LAK run on Na5RbP2 in Immm finished: net magnetic moment μ = 0.00 μB per atom
a test of r2SCAN+rVV10's magnetic order (no splitting calculated) run on TaIrRbO6 in Imm2 finished: HSE06 mean altermagnetic band splitting = 0.000 eV
r2SCAN+U run on AgWF8 in P21/m finished: formation energy per atom = -2.31 eV per atom
r2SCAN+rVV10 run on RbTlCl4 in I41/a finished: net magnetic moment μ = 0.00 μB per atom
r2SCAN+rVV10 run on FeAgK2Cl6 in P2_1/c finished: formation energy per atom = -1.56 eV per atom
r2SCAN+U+rVV10 run on β-K2SO4-type CoRb2Cl4 finished: computed band gap = 3.60 eV
r2SCAN run on RuMnLaO6 in P4/nmm finished: net magnetic moment μ = 0.00 μB per atom
PBE run on ReTaSc2C4 in Immm finished: volume per atom = 11.4 Å³/atom
rev-vdW-DF2 run on ZrSc2P2 in P-3m1 finished: net magnetic moment μ = 0.00 μB per atom
HSE06 run on CrLaOTe2 in Pnma finished: computed band gap = 0.67 eV
derived from a Pourbaix diagram (r2SCAN, with tabulated energies of ions and oxides) run on NiAsSe in P213 finished: max. ΔG_pbx per Ni atom (pH 0, −0.2 to 0.2 V) = 0.83 eV
r2SCAN run on SnRh2Pa2 in P4/mbm finished: crystal density = 12.42 g/cm^3, atomisation energy per atom = 6.23 eV per atom, N(EF) = 0.696 per eV per atom
r2SCAN+rVV10 run on FeCuRb2Cl6 in P-3m1 (remark: the magnetic order is undecided) finished: maximum local magnetic moment = 3.84 μB, Js = 0.00 T, min(E_non-FM) − EFM = -4 meV per magnetic atom
r2SCAN+rVV10 run on K2S3 in Cmc2_1 finished: computed band gap = 1.56 eV
r2SCAN+U run on KVO3 in C2/c finished: net magnetic moment μ = 0.00 μB per atom
r2SCAN run on Na2FeCl4 in Pbam finished: formation energy per atom = -1.67 eV per atom